At the EAM (force field) level, Fe2Co3Pd3 (Fmmm) shows a softest optical mode frequency at q = 0 (negative if unstable) of 67.81 cm⁻¹.
At the GGA-PBE level, marcasite-type RuAs$_{2}$ (+3% biaxial strain in the (001) plane) shows a softest optical mode frequency at q = 0 (negative if unstable) of 118.2 cm⁻¹.
According to MACE-MPA-0+D3(BJ) (machine-learned potential), PbTi$_{2}$SnO$_{6}$ (lead titanium tin oxide) (P4/mmm) has a softest optical mode frequency at q = 0 (negative if unstable) of -177.3 cm⁻¹.
At the PET-OMat-S (machine-learned potential) level, monoclinic Al2GaInSb4 (Cm, No. 8) shows a softest optical mode frequency at q = 0 (negative if unstable) of 36.79 cm⁻¹.
At the GGA-PBE level, hcp Cu (P6$_{3}$/mmc) shows a softest optical mode frequency at q = 0 (negative if unstable) of 98.56 cm⁻¹.
According to GGA-PBEsol, GaPO4 (I-4) (on the lattice of AlPO4) has a softest optical mode frequency at q = 0 (negative if unstable) of 120.0 cm⁻¹, an average ε$_{∞}$ of 2.404, an orientationally averaged refractive index in the long-wavelength limit of 1.550 and an optical birefringence (extraordinary minus ordinary) of 0.006. As measured, unstrained GaPO4 (P3121) has an electronic permittivity of 2.57 (optical). As measured, unstrained GaPO4 (quartz type, P3121) has a refractive index of 1.603 (at 589 nm).
At the SevenNet-l3i5 (machine-learned potential) level, Mg$_{4}$ZrHfO$_{8}$ (magnesium zirconium hafnium oxide) (C2/m) shows a softest optical mode frequency at q = 0 (negative if unstable) of 84.33 cm⁻¹.
At the LDA level, ZnO (P42/mnm) (at 4.5 GPa) shows a softest optical mode frequency at q = 0 (negative if unstable) of -25.53 cm⁻¹.
At the GFN1-xTB (tight binding) level, Sn$_{2}$Si (tin silicide) (P3m1) shows a softest optical mode frequency at q = 0 (negative if unstable) of 21.81 cm⁻¹.
According to GGA-PBEsol, wurtzite InAs (-0.5% biaxial strain in the (11-20) plane) has a softest optical mode frequency at q = 0 (negative if unstable) of 33.88 cm⁻¹.
According to GGA-PBE, MgHgTe2 (P3m1) has a softest optical mode frequency at q = 0 (negative if unstable) of 27.39 cm⁻¹.
According to LDA, wurtzite InSb (P6$_{3}$mc) has a softest optical mode frequency at q = 0 (negative if unstable) of 29.65 cm⁻¹.
According to rigid-ion Morse (force field), ZnSnO$_{3}$ (zinc tin oxide) (C2/m) has a softest optical mode frequency at q = 0 (negative if unstable) of 96.50 cm⁻¹.
According to SevenNet-l3i5+D3(BJ) (machine-learned potential), BaSrTi$_{2}$O$_{6}$ (barium strontium titanium oxide) (Amm2) (-1.2% biaxial strain in the (001) plane) has a softest optical mode frequency at q = 0 (negative if unstable) of 102.4 cm⁻¹.
At the GGA-PBE level, Al$_{2}$NP (P3m1) (+2% biaxial strain in the (11-20) plane, other dimensions held) shows a softest optical mode frequency at q = 0 (negative if unstable) of 146.9 cm⁻¹.
According to GFN1-xTB (tight binding), WTi$_{2}$V$_{2}$C$_{5}$ (tungsten titanium vanadium carbide) (R3m) has a softest optical mode frequency at q = 0 (negative if unstable) of 96.29 cm⁻¹.
According to PET-OMat-S+D3(BJ) (machine-learned potential), ZnGeN$_{2}$ (R3m) has a softest optical mode frequency at q = 0 (negative if unstable) of 120.5 cm⁻¹.
At the GGA-PBE level, B1 TaC (-2.4% biaxial strain in the (001) plane) shows a softest optical mode frequency at q = 0 (negative if unstable) of 496.1 cm⁻¹.
According to GGA-PBEsol, Sc$_{3}$InN$_{4}$ (scandium indium nitride) (C2/m) has a softest optical mode frequency at q = 0 (negative if unstable) of 133.8 cm⁻¹ and an average ε$_{∞}$ of 9.693.
According to r²SCAN, MnB2 (P6/mmm) (-3.6% biaxial strain in the (11-20) plane, other dimensions held) (remark: not the ground state) has a softest optical mode frequency at q = 0 (negative if unstable) of 350.3 cm⁻¹.
At the PET-MAD-S 1.6 (machine-learned potential) level, Pb$_{3}$Si (lead silicide) (P3m1) shows a softest optical mode frequency at q = 0 (negative if unstable) of 14.92 cm⁻¹.
According to GGA-PBEsol, TlBiSe$_{2}$ (thallium bismuth selenide) (R$\bar{3}$m) has a softest optical mode frequency at q = 0 (negative if unstable) of 46.25 cm⁻¹.
At the GGA-PBE level, Mg$_{3}$ZnO$_{4}$ (magnesium zinc oxide) (Imm2) (+2% uniaxial strain along [100], other dimensions held) shows a softest optical mode frequency at q = 0 (negative if unstable) of 166.2 cm⁻¹, an average ε$_{∞}$ of 3.374 and an orientationally averaged refractive index in the long-wavelength limit of 1.837.
At the GFN1-xTB (tight binding) level, GeSi$_{11}$ (Cm) shows a softest optical mode frequency at q = 0 (negative if unstable) of 81.62 cm⁻¹.